Simulation summary

MACE-MPA-0 (machine-learned potential) run on tetragonal Hf1 O8 Ti1 Zr2 (space group P-42m) finished: cell volume per atom = 11.2 Å3/atom
SevenNet-0 (machine-learned potential) run on HfTaN2 (space group I41/amd) finished: cell volume per atom = 11.3 Å3/atom
HSEsol run on trigonal Al3 Ga2 In1 Sb6 (space group P3m1), at a pressure of 3 GPa finished: cell volume per atom = 28.0 Å3/atom
DFT (PBEsol) run on tetragonal Al3 As4 In2 P1 (space group I-4m2), at a pressure of 8 GPa finished: cell volume per atom = 22.1 Å3/atom
Hartree-Fock run on trigonal Ag1 Cl6 Ir1 K2 (space group P-3m1), -0.5% axial strain in the [1-100] direction finished: cell volume per atom = 33.8 Å3/atom
rVV10 run on rhombohedral Bi4 Se3 (space group R-3m) finished: cell volume per atom = 32.0 Å3/atom
DFT (PBEsol) run on trigonal Al1 F6 Hg1 Rb1 (space group P312) finished: cell volume per atom = 17.6 Å3/atom
PET-OMat-S (machine-learned potential) run on monoclinic Fe1 Nb1 Ti2 V2 (space group C2/m), -4.5% biaxial strain parallel to (100) finished: cell volume per atom = 14.6 Å3/atom
optB88-vdW run on trigonal Hf1 Se2 Te2 Ti1 (space group P3m1), -2% biaxial strain parallel to (0001) finished: cell volume per atom = 26.5 Å3/atom
PET-OMAD-S (machine-learned potential) run on cubic In1 Ir1 Os1 Ti1 (space group F-43m) finished: cell volume per atom = 15.4 Å3/atom
hybrid DFT (HSE06) run on monoclinic Ba2 Ca1 Nb1 O6 (space group C2/m), -4.5% axial strain in the [100] direction finished: cell volume per atom = 15.0 Å3/atom
DFT (r2SCAN) run on HgPbTeSe (space group Pmm2) finished: cell volume per atom = 37.8 Å3/atom
r2SCAN+SOC run on orthorhombic Ge1 Si1 W1 (space group Cmmm) finished: cell volume per atom = 14.2 Å3/atom
r2SCAN+D3(BJ)-ATM run on rhombohedral B7 Bi3 P2 Sb2 (space group R3m) finished: cell volume per atom = 17.1 Å3/atom
GAM run on InTi2AlSb4 (space group R3m) finished: cell volume per atom = 29.7 Å3/atom
B3LYP+SOC run on tetragonal Hg1 Mg1 Te2 (space group P-4m2), -1% biaxial strain parallel to (001) finished: cell volume per atom = 35.7 Å3/atom
MACE-MPA-0 (machine-learned potential) run on tetragonal Mg1 Se5 Zn4 (space group I-4) finished: cell volume per atom = 24.4 Å3/atom
DFT (PBEsol) run on tetragonal In1 N3 Sc2 (space group I4/mmm), at a pressure of 10 GPa finished: cell volume per atom = 11.1 Å3/atom
r2SCAN+D3(BJ) run on monoclinic Bi1 Sb2 Sc1 Se2 Te4 (space group Pm), +0.5% biaxial strain parallel to (010) finished: cell volume per atom = 31.1 Å3/atom
PET-OMat-S (machine-learned potential) run on tetragonal Al1 Au4 In1 Sc6 (space group I4/mmm) finished: cell volume per atom = 20.2 Å3/atom
MACE-MPA-0 (machine-learned potential) run on Mo2SnN (space group P63/mmc) finished: cell volume per atom = 15.4 Å3/atom
MACE-MPA-0 (machine-learned potential) run on tetragonal Al2 Ga1 Y1 (space group P4/mmm) finished: cell volume per atom = 19.4 Å3/atom
r2SCAN+SOC run on rhombohedral Ba1 Cu2 Rh1 (space group R-3m) finished: cell volume per atom = 21.6 Å3/atom
MACE-MPA-0+D3(BJ) (machine-learned potential) run on scheelite-type YVO4 finished: cell volume per atom = 12.1 Å3/atom [observed: YVO4 (I41/amd): volume = 13.28 Å³/atom (diffraction)]